Simulation summary

Experiment gives NaF (Fm-3m) a longitudinal speed of sound of 5.666 km/s (isotropic speed), a transverse speed of sound of 3.33 km/s (isotropic speed) and a Debye temperature of 473 K (298 K, from elastic constants). revPBE predicts that B1 sodium fluoride has a longitudinal wave speed cL in a polycrystal of 5.382 km/s, a polycrystalline shear wave velocity of 3.215 km/s and a ΘD (elastic) of 440.4 K. PBE+D3(BJ) gives ZnHgIn₄S₈ (F4̄3m, #216) a longitudinal wave speed cL in a polycrystal of 4.335 km/s, a polycrystalline shear wave velocity of 1.903 km/s and a ΘD (elastic) of 226.3 K.